Simulation summary

monoclinic BaSnS3 [C2/m]
functional: r2SCAN+SOC
average volume per atom: 26.3 Å^3/atom

rhombohedral Mg4ZnS5 [R3m]
functional: DFT-PBEsol
average volume per atom: 21.9 Å^3/atom

triclinic CdTlF6 [P-1]
functional: DFT (LDA)
average volume per atom: 13.7 Å^3/atom

tetragonal CaAg2Sn [P4/mmm]
functional: DFT (LDA)
average volume per atom: 20.5 Å^3/atom

monoclinic Hg3In3As2PSe3 [Cm]
functional: optPBE-vdW
average volume per atom: 30.0 Å^3/atom

tetragonal Mg4RhAu [P4/mmm]
functional: PET-OMAD-S (machine-learned potential)
average volume per atom: 17.5 Å^3/atom

cubic Mo3Ir [Pm-3n]
functional: DFT (LDA)
average volume per atom: 14.8 Å^3/atom

HgPb4S5 [R-3m]
functional: r2SCAN+rVV10
average volume per atom: 25.0 Å^3/atom

Sc3SnO [Pm-3m]
functional: DFT-PBEsol
average volume per atom: 17.0 Å^3/atom

tetragonal KAlSiO4 [I-4]
functional: DFT (LDA)
average volume per atom: 14.8 Å^3/atom
measured: KAlSiO4 (P63): volume 14.35 Å³/atom (diffraction)

CrB-type yttrium monosilicide, uniaxially strained by -1.6% along [100]
functional: r2SCAN+D3(BJ)-ATM
average volume per atom: 21.3 Å^3/atom

tetragonal Al2CO (aluminum monoxycarbide) [I-42d]
functional: DFT-PBEsol
average volume per atom: 11.2 Å^3/atom

rhombohedral Bi3SbSe2Te4 [R3m]
functional: rVV10
average volume per atom: 33.4 Å^3/atom

monoclinic Tl3InP2Bi2 [C2]
functional: hybrid DFT (HSE06)
average volume per atom: 32.8 Å^3/atom

tetragonal FePt2Ni [P4/mmm]
functional: EAM (force field)
average volume per atom: 12.7 Å^3/atom

rhombohedral Mo2Co3Cu [R-3m]
functional: SevenNet-l3i5 (machine-learned potential)
average volume per atom: 12.3 Å^3/atom

triclinic Cu2Hg2In2Te3S3 [P1]
functional: DFT (r2SCAN)
average volume per atom: 27.2 Å^3/atom

PdIn [Pm-3m], +2% biaxial strain in the (111) plane
functional: DFT (r2SCAN)
average volume per atom: 17.8 Å^3/atom

hexagonal AgAl5 [P-62m]
functional: DFT (r2SCAN)
average volume per atom: 16.4 Å^3/atom

orthorhombic SrSnS3 [Pnma]
functional: DFT-PBEsol
average volume per atom: 23.3 Å^3/atom

CuAlTe2 [I-42d], +1.5% biaxial strain in the (100) plane
functional: r2SCAN0
average volume per atom: 27.6 Å^3/atom

rhombohedral KSmSe2 [R-3m], 0.5 GPa
functional: SCAN+rVV10
average volume per atom: 29.6 Å^3/atom

NaLiSrSiO4 [I-4]
functional: MS2
average volume per atom: 11.9 Å^3/atom

orthorhombic Sc3InO4Cl2Br2 [Fmm2]
functional: DFT (LDA)
average volume per atom: 18.6 Å^3/atom

cubic NbTa2Mo [Fm-3m]
functional: DFT-PBEsol
average volume per atom: 16.9 Å^3/atom

CuAu-type NbIr, uniaxially strained by -0.5% along [100]
functional: DFT (LDA)
average volume per atom: 15.3 Å^3/atom
measured: unstrained NbIr (P4/mmm): volume 15.66 Å³/atom (diffraction)

orthorhombic Hf2RuN3 [Immm]
functional: hybrid DFT (HSE06)
average volume per atom: 11.0 Å^3/atom

tetragonal GaAl2BN4 [I-42m], ε_biax = -2% in the (001) plane
functional: PET-OMAD-S (machine-learned potential)
average volume per atom: 9.2 Å^3/atom

rhombohedral Cd5ZnSSe5 [R3], ε_biax = -1% in the (0001) plane
functional: DFT (r2SCAN)
average volume per atom: 26.9 Å^3/atom

hexagonal NaBC [P63/mmc], ε_biax = -1.5% in the (0001) plane
functional: DFT-PBEsol
average volume per atom: 9.2 Å^3/atom

orthorhombic Cu2HgGeSe2Te2 [Fmm2], ε_biax = +0.8% in the (010) plane
functional: PET-OMAD-S (machine-learned potential)
average volume per atom: 25.6 Å^3/atom

tetragonal CrZnAl2 [I-4m2]
functional: WC
average volume per atom: 13.4 Å^3/atom